DFT results

r2SCAN meta-GGA predicts that ordered Ge0.75Si0.25 (space group P-6m2) (-3% strain applied along the [0001] axis) has a mean atomic volume of 21.5 A^3/atom.
DFT-LDA gives Ni7Al2Ge2 (space group P-6m2) (remark: doubtful: it includes the strain energy of another functional's geometry) an enthalpy of formation of -0.41 eV atom⁻¹.
DFT (PBE) predicts that La2NiZnSb4 (space group P-4m2) has a mean atomic volume of 25.4 A^3/atom.
MACE-MPA-0 (machine-learned potential) gives ZrSiS (space group P4/nmm) (remark: without LO-TO splitting) an ω_max(Γ) of 330 cm-1. Experiment gives ZrSiS (P4/nmm) a highest zone-centre phonon of 347 cm⁻¹ (tetragonal PbFCl-type, single crystal, 300 K, Raman spectroscopy).
DFT (PBEsol) predicts that rutile TiO2 (space group P42/mnm) has an ε(0) of 443.5. Measurements on it find a static permittivity of 85 (rutile, microwave substrate).
DFT (PBE) predicts that Ni6AlSn2 (space group P-62m) (remark: without LO-TO splitting) has an ω_max(Γ) of 361 cm-1.
r2SCAN meta-GGA gives AgPdCrF6 (space group P-31c) a maximum atom-resolved spin moment of 2.920 μ_B.
DFT (PBEsol) gives BaSrZr2O6 (space group P4/mmm) a mean atomic volume of 14.4 A^3/atom.
HSE06@PBE gives ordered CdS0.125Se0.875 (space group Pm) (strained +2.25% in shear between [100] and [001]) a calculated bandgap of 1.49 eV.
r2SCAN meta-GGA predicts that Sn2CGe (space group P-4m2) has a mean atomic volume of 21.9 A^3/atom.
MS2 predicts that CaMgW2Se8 (space group I-4) (remark: doubtful: it includes the strain energy of another functional's geometry) has an enthalpy of formation of -0.46 eV atom⁻¹.
HSE06@PBE gives MgZnSe2 (space group R-3m) a calculated E_g^dir of 1.533 eV.